* Th2S3 in Pnma: PET-OMATPES (a learned potential that was trained on r2SCAN), at its own relaxed structure and not DFT's atomic volume 23 Å³ per atom; vs lab value: volume = 23.61 Å³/atom (diffraction)